DFT results

At the r²SCAN level, NbSc [Pm$\bar{3}$m, cubic] shows a maximum on-site magnetic moment of 1.64 μ_B, a saturation magnetization of 0.00 T, an absolute spin polarisation at the Fermi level of 0.00 % and an energy change from FM to the most stable non-FM ordering of -271 meV per magnetic atom. At the r²SCAN level, SnMnMg [Pnma, orthorhombic] shows a maximum on-site magnetic moment of 4.00 μ_B, a saturation magnetization of 0.00 T, an absolute spin polarisation at the Fermi level of 0.00 % and an energy change from FM to the most stable non-FM ordering of -71 meV per magnetic atom. According to r²SCAN, Mn$_{3}$CdSeS$_{3}$ [P3m1, trigonal] has a maximum on-site magnetic moment of 4.21 μ_B, a saturation magnetization of 0.00 T and an energy change from FM to the most stable non-FM ordering of -134 meV per magnetic atom. At the r²SCAN level, Sr4HgSi [I4mm] (remark: the magnetic order is undecided) shows a maximum on-site magnetic moment of 0.06 μ_B, a saturation magnetization of 0.04 T and an absolute spin polarisation at the Fermi level of 28 %. According to r²SCAN+U, Rh$_{2}$GaFeO$_{6}$ [Pc, monoclinic] has a maximum on-site magnetic moment of 3.88 μ_B, a saturation magnetization of 0.00 T and an energy change from FM to the most stable non-FM ordering of -90 meV per magnetic atom. At the r²SCAN level, Cr$_{2}$O$_{3}$F [Amm2, orthorhombic] (remark: the magnetic order is undecided) shows a maximum on-site magnetic moment of 2.12 μ_B, a saturation magnetization of 0.98 T, an absolute spin polarisation at the Fermi level of 100 % and an energy change from FM to the most stable non-FM ordering of 5 meV per magnetic atom. At the r²SCAN level, Al$_{3}$Mn$_{2}$Ge [C2, monoclinic] shows a maximum on-site magnetic moment of 2.95 μ_B, a saturation magnetization of 0.00 T, an absolute spin polarisation at the Fermi level of 0.00 % and an energy change from FM to the most stable non-FM ordering of -115 meV per magnetic atom. According to r²SCAN, PtCo [Pmma, orthorhombic] has a maximum on-site magnetic moment of 2.24 μ_B, a saturation magnetization of 1.12 T, an absolute spin polarisation at the Fermi level of 61 % and an energy change from FM to the most stable non-FM ordering of 64 meV per magnetic atom. As measured, PtCo (L1_0, P4/mmm) has a saturation magnetisation of 1.01 T (298 K). As measured, PtCo (P4/mmm) has an ordered moment of 1.7 μB (for Co, on a powder). At the r²SCAN level, GaFe$_{6}$Si [R$\bar{3}$m, rhombohedral] shows a maximum on-site magnetic moment of 2.65 μ_B, a saturation magnetization of 1.80 T, an absolute spin polarisation at the Fermi level of 49 % and an energy change from FM to the most stable non-FM ordering of 26 meV per magnetic atom. According to r²SCAN, Li5Ni4GaTi2O12 [C2] has a maximum on-site magnetic moment of 1.62 μ_B, a saturation magnetization of 0.22 T and an energy change from FM to the most stable non-FM ordering of -3 meV per magnetic atom. At the r²SCAN level, Mo$_{4}$O$_{9}$F$_{3}$ [R3, rhombohedral] (remark: the magnetic order is undecided) shows a maximum on-site magnetic moment of 0.10 μ_B, a saturation magnetization of 0.04 T, an absolute spin polarisation at the Fermi level of 21 % and an energy change from FM to the most stable non-FM ordering of 1 meV per magnetic atom. According to r²SCAN+U, MoSc$_{3}$O$_{6}$ [R$\bar{3}$, rhombohedral] has a maximum on-site magnetic moment of 1.74 μ_B, a saturation magnetization of 0.00 T and an energy change from FM to the most stable non-FM ordering of -2 meV per magnetic atom. According to r²SCAN, CrNa$_{2}$O$_{2}$ [P$\bar{3}$m1, trigonal] has a maximum on-site magnetic moment of 2.45 μ_B, a saturation magnetization of 0.00 T, an absolute spin polarisation at the Fermi level of 0.00 % and an energy change from FM to the most stable non-FM ordering of -13 meV per magnetic atom. At the r²SCAN level, Mn$_{2}$N [P4$_{2}$/mnm, tetragonal] shows a maximum on-site magnetic moment of 3.23 μ_B, a saturation magnetization of 0.00 T, an absolute spin polarisation at the Fermi level of 0.00 % and an energy change from FM to the most stable non-FM ordering of -237 meV per magnetic atom. As measured, Mn2N (orthorhombic, Pbcn) has an ordered moment of 1.6 μB (for Mn, 120 K). According to r²SCAN, Ga$_{2}$BaH [P3m1, trigonal] has a maximum on-site magnetic moment of 0.16 μ_B, a saturation magnetization of 0.00 T, an absolute spin polarisation at the Fermi level of 0.00 % and an energy change from FM to the most stable non-FM ordering of -34 meV per magnetic atom. According to r²SCAN, La5Pb3Ge [P63/mcm] has a maximum on-site magnetic moment of 0.21 μ_B, a saturation magnetization of 0.00 T, an absolute spin polarisation at the Fermi level of 0.00 % and an energy change from FM to the most stable non-FM ordering of -9 meV per magnetic atom.